DFT results

[GGA-PBE] monoclinic Y₂GeSiO₇ [Cm, no. 8], +0.75% isotropic strain within the (010) plane: V/N = 14.0 Å3/atom
[AM05] HfCo2 [Fd-3m]: near-Fermi-level density of states (DOS, window half-width ≈ 0.2 eV) = 1.357 states/eV per atom, maximum spin magnetic moment on a single atom = 0.000 Bohr magnetons
[PET-MAD-S 1.6 (machine-learned potential)] monoclinic Nb₂Se₃ [P2₁/m, no. 11]: ΔHf = -1.00 eV per atom
[PET-OMat-S (machine-learned potential)] trigonal copper chromium disulfide [P-3m1, no. 164]: V/N = 15.2 Å3/atom [experiment: CuCrS2 (R3m): volume = 16.35 Å³/atom (diffraction)]
[DFT-LDA] orthorhombic SnGe₂O₆ [C222, no. 21]: electron effective mass m* = 0.61 m₀
[rev-vdW-DF2] rhombohedral YInN₂ [R-3m, no. 166]: ΔHf = -0.93 eV per atom
[r²SCAN] tetragonal ordered CdSe₀.₅Te₀.₅ [P-4m2, no. 115]: transverse acoustic velocity vT in polycrystalline form = 1.612 km/s, elastic Debye temperature θD = 170.1 K
[PET-MAD-S 1.6 (machine-learned potential)] gallium selenide, two-dimensional structure, uniaxial strain εxx = -1%, x ∥ shortest lattice vector: E_strain = 0.738 meV/atom, uniaxial stress as force per unit width (positive for tension) = -0.770 N/m
[r²SCAN] rhombohedral aluminum carbide, +2.4% isotropic strain within the (11-20) plane: hole effective mass (harmonic mean over directions) = 0.660 m₀
[GGA-PBE] orthorhombic CdZnSSe [Pmm2, no. 25] (remark: doubtful): static dielectric constant = 10.8
[HSE06@PBE] ordered GaSe₀.₇₅S₀.₂₅, two-dimensional structure (remark: doubtful): electron affinity = 3.53 eV
[r²SCAN] orthorhombic Mo₃VS₂Te₆ [Pmm2, no. 25], +3% isotropic strain within the (010) plane: near-Fermi-level density of states (DOS, window half-width ≈ 0.4 eV) = 0.354 states/eV per atom
[rigid-ion Morse (force field)] BaSrTi2O6 [R3m], +2% biaxial strain in the (0001) plane (remark: doubtful): V/N = 12.8 Å3/atom
[GGA-PBE] cubic lead titanate, at a pressure of 4 GPa (remark: without LO-TO splitting): highest optical phonon frequency at Γ = 483 cm^-1 [experiment: PbTiO3 (tetragonal, P4mm) at ambient pressure: highest zone-centre phonon = 794 cm⁻¹ (single crystal, A1(LO3) mode, Raman)]
[SevenNet-l3i5 (machine-learned potential)] hexagonal Na₂AuAgZn₂ [P-6m2, no. 187] (remark: doubtful: it relaxed to a cell whose proportions differ from the given one's by over 8%): elastic tensor component C44 = 10.98 GPa, isotropic Poisson ratio (VRH) = 0.364, longitudinal wave velocity of the polycrystalline aggregate = 2.674 km/s, transverse acoustic velocity vT in polycrystalline form = 1.235 km/s, elastic Debye temperature θD = 154.3 K
[GGA-PBEsol] cubic MnFeCoSn [F-43m, no. 216]: net magnetic moment μ = 1.02 Bohr magnetons per atom [experiment: saturation moment per atom = 1.025 μB (5 K, SQUID-VSM magnetometry)]
[optB88-vdW] trigonal MoReS₂Se₂ [P3m1, no. 156], at a pressure of 1.5 GPa: near-Fermi-level density of states (DOS, window half-width ≈ 0.2 eV) = 0.578 states/eV per atom
[B3LYP+D3(BJ)-ATM] Nd2Hf2O7 [Fd-3m]: maximum spin magnetic moment on a single atom = 2.892 Bohr magnetons [experiment: ordered moment = 0.62 μB (pyrochlore, powder, for Nd, 0.1 K, neutron diffraction)]
[PW91] orthorhombic YAg [Cmcm, no. 63]: near-Fermi-level density of states (DOS, window half-width ≈ 0.2 eV) = 0.880 states/eV per atom, mean Fermi speed = 3.315 10⁵ m/s
[PET-OMat-S+D3(BJ) (machine-learned potential)] monoclinic HfZr₂TiO₈ [Pm, no. 6], -0.75% isotropic strain within the (100) plane: V/N = 11.2 Å3/atom
[PET-OMat-S (machine-learned potential)] monoclinic Ti₃NbNi₂Al₆ [P2/m, no. 10]: VRH shear modulus G = 56.36 GPa, Young's modulus E in the Hill approximation = 147.2 GPa
[GGA-PBE] orthorhombic RhCu₃ [Cmmm, no. 65], +1.5% isotropic strain within the (001) plane: calculated VBM–CBM gap = 0.00 eV
[GGA-PBE] tetragonal silver(II) oxide [P4₂/mmc, no. 131]: unit-cell edge length a = 3.295 angstrom, cell length c = 5.557 angstrom, crystal density = 6.817 g cm⁻³, mean nearest-neighbor separation = 2.155 angstrom [experiment: AgO (P21/c): density = 7.483 g/cm³ (298 K)]
[GGA-PBEsol] orthorhombic Fe₃CoNi [Fmm2, no. 42]: ΔHf = 0.02 eV per atom
[PW91] tin disulfide, two-dimensional structure, +3% in-plane biaxial strain: ionisation energy = 6.95 eV
[MACE-MPA-0 (machine-learned potential)] tetragonal FePtPd₆ [P4/mmm, no. 123]: ΔHf = -0.08 eV per atom
[MACE-MPA-0 (machine-learned potential)] monoclinic GeSiN₂O [Cc, no. 9] (remark: without LO-TO splitting): highest optical phonon frequency at Γ = 927 cm^-1
[MACE-MPA-0 (machine-learned potential)] rhombohedral InGa₆P₂Sb₅ [R3m, no. 160]: ΔHf = -0.16 eV per atom
[DFT-LDA] tetragonal ordered Mg₀.₅Zn₀.₅F₂ [P-42₁m, no. 113]: electron effective mass m* = 0.50 m₀
[PBE+U] orthorhombic AgAuCrO₄ [Pnma, no. 62]: V/N = 17.0 Å3/atom
[WC] rhombohedral ordered Ga₀.₅Al₀.₅N [R3m, no. 160]: calculated minimum vertical band gap = 2.650 eV
[GGA-PBEsol] rhombohedral ordered Zr₀.₅Hf₀.₅O₂ [R-3m, no. 166]: elastic tensor component C33 = 357.3 GPa, elastic tensor component C44 = 176.5 GPa, isotropic Poisson ratio (VRH) = 0.308, longitudinal wave velocity of the polycrystalline aggregate = 6.968 km/s, transverse acoustic velocity vT in polycrystalline form = 3.670 km/s, elastic Debye temperature θD = 553.9 K